DFT results

ordered SnS1.5Se0.5 in Cm, Cm ordering, 38% unlike pairs
functional: MACE-MPA-0 (machine-learned potential)
remark: doubtful: it includes the strain energy of another functional's geometry
energy difference ΔE with respect to the Cm arrangement having 33% dissimilar-atom pairs: -4.601 meV per atom

ordered In0.5Ga0.5As in Cm
functional: DFT (LDA)
B0: 65 GPa

CdHgTe2 in P-4m2, at 2 GPa
functional: Stillinger-Weber (force field)
cell volume per atom: 32 Å^3/atom

Sn3VS8 in Pmm2
functional: DFT-r2SCAN
density of electronic states g(E) within roughly 0.4 eV on either side of the Fermi level: 0.276 states/eV per atom
spin polarization near the Fermi level: 13.73 %
maximum local spin moment: 1.136 μB

Na9Sn4 in Cmcm
functional: r²SCAN+rVV10
cell volume per atom: 27 Å^3/atom
measured: volume 28.99 Å³/atom (diffraction)

Cu2HOI in Pnma
functional: DFT-PBEsol
cell volume per atom: 17 Å^3/atom

CaCoNiAs2 in I-4m2, (110) biaxial strain, ε = -2%
functional: DFT-PBEsol
net magnetization: 0.1 μB/atom

MgZn2O3 in P3m1
functional: DFT-PBE
remark: doubtful
orientationally averaged effective hole mass (harmonic average): 0.623 mₑ

alabandite (MnS), external pressure of 6 GPa
functional: r²SCAN+rVV10
remark: not the ground state
density of electronic states g(E) within roughly 0.2 eV on either side of the Fermi level: 0.284 states/eV per atom
mean Fermi speed: 4.812 10⁵ m/s
spin polarization near the Fermi level: 34.82 %
maximum local spin moment: 4.399 μB
measured: MnS (α, Fm-3m) at ambient pressure: ordered moment 5 μB (for Mn, low temperature, neutron diffraction)

Sr2HgB2O6 in R-3m, (0001) biaxial strain, ε = -2%
functional: WC
computed lowest direct band-gap energy E_dir: 1.407 eV

SrSnPCl in R3m
functional: PET-OMat-S (machine-learned potential)
remark: doubtful: it relaxed to a cell whose proportions differ from the given one's by over 8%
cell volume per atom: 33 Å^3/atom

GeSi3 in C2/m, at 3 GPa
functional: MS2
computed lowest direct band-gap energy E_dir: 1.216 eV

CSi5 in P-6m2, (0001) biaxial strain, ε = +0.5%
functional: Tersoff (force field)
E(ε) − E(0): 0.592 meV per atom
mean in-plane normal stress in the tension-positive convention: 1.158 GPa

α′-Ag3In in Pm-3m, at 20 GPa
functional: DFT (LDA)
computed Eg: 0.0 eV

ordered ZnS0.5Se0.5 in P3m1, (0001) biaxial strain, ε = +0.75%
functional: PET-MAD-S 1.6 (machine-learned potential)
E(ε) − E(0): 0.996 meV per atom
mean in-plane normal stress in the tension-positive convention: 0.996 GPa

BaSrRuO4 in I4mm
functional: DFT-PBEsol
cell volume per atom: 14 Å^3/atom

GaInNSb in P3m1, external pressure of 1 GPa
functional: rVV10
lattice parameter along the a axis: 3.296 angstrom
c lattice constant: 26.37 angstrom
ρ: 6.431 g/cm^3
average nearest-neighbor distance ⟨dNN⟩: 2.441 angstrom
d_min(Sb–first shell): 2.739 angstrom
largest Sb–ligand distance in the first coordination shell: 3.726 angstrom

211 MAX phase Zr2AlC, under uniaxial strain of -1% in the [0001] direction
functional: DFT-r2SCAN
average transverse strain: 0.199 %

LiMg7 in P-6m2, (0001) biaxial strain, ε∥ = +1%, ε⊥ = 0
functional: DFT-PBEsol
remark: without LO-TO splitting
maximum zone-center phonon frequency (no LO-TO splitting): 283 cm^-1

Cs2NaAlF6 in Fm-3m, in the Cs2NaFeF6 lattice
functional: DFT (LDA)
computed Eg: 7.0 eV

HfTiNb2Si4 in Pm, (100) biaxial strain, ε = +1.5%
functional: rev-vdW-DF2
density of electronic states g(E) within roughly 0.2 eV on either side of the Fermi level: 0.515 states/eV per atom

Ni2GeSi in Pmc21, +4.5% shear strain between [010] and [001]
functional: PET-MAD-S 1.6 (machine-learned potential)
E(ε) − E(0): 10.06 meV per atom
shear stress: 5.638 GPa

In3GaAl2N6 in P3m1
functional: DFT-PBEsol
GH: 71.26 GPa
modulus of elasticity (Hill average): 186.0 GPa
elastic constant C11: 257.3 GPa
elastic constant C12: 108.7 GPa
elastic constant C13: 99.60 GPa

SrTi2HfO6 in P4/mmm
functional: DFT-PBEsol
ΔHf: -2.8 eV per atom

InGaAl2AsP2Sb in Pm, +2.25% [001]/[010] shear strain
functional: PET-MAD-S 1.6 (machine-learned potential)
E(ε) − E(0): 0.953 meV per atom
shear stress: 0.576 GPa

Pd in Fm-3m
functional: DFT-PBE
density of electronic states g(E) within roughly 0.2 eV on either side of the Fermi level: 2.230 states/eV per atom
mean Fermi speed: 2.754 10⁵ m/s
GH: 43.28 GPa
modulus of elasticity (Hill average): 119.6 GPa
elastic constant C44: 63.67 GPa
transverse sound velocity vt of the polycrystalline aggregate: 1.937 km s⁻¹
measured: shear modulus 43 GPa (polycrystal, 298 K, coarse-grained, ultrasonic), Young's modulus 121 GPa (fcc, 293 K, dynamic), C44 71.37 GPa (single crystal, 293 K, ultrasonic), transverse speed of sound 2.005 km/s (cubic, 0 K)

MoReP2Cl2 in Cm
functional: PBE+D3(BJ)
ΔHf: -0.1 eV per atom

2H-InAs
functional: DFT-PBE
cell volume per atom: 30 Å^3/atom
measured: InAs (F-43m): volume 27.79 Å³/atom (diffraction)

tetrataenite (NiFe), external pressure of 9 GPa
functional: DFT-PBE
density of electronic states g(E) within roughly 0.2 eV on either side of the Fermi level: 0.631 states/eV per atom
mean Fermi speed: 4.657 10⁵ m/s
spin polarization near the Fermi level: -31.18 %
maximum local spin moment: 2.546 μB
measured: NiFe (alloy, Fm-3m) at ambient pressure: ordered moment 2.6 μB (for Fe, neutron diffuse scattering)

Ti4In2CO in P-3m1, -1.5% biaxial strain in the (0001) plane, other dimensions held
functional: PBEsol+U
density of electronic states g(E) within roughly 0.2 eV on either side of the Fermi level: 0.486 states/eV per atom

α-WSnO4, (010) biaxial strain, ε = +1.2%
functional: DFT-PBEsol
effective mass of electrons: 2.62 mₑ

Ba2AgSb in Fm-3m, (001) biaxial strain, ε = +3%
functional: SevenNet-l3i5 (machine-learned potential)
cell volume per atom: 39 Å^3/atom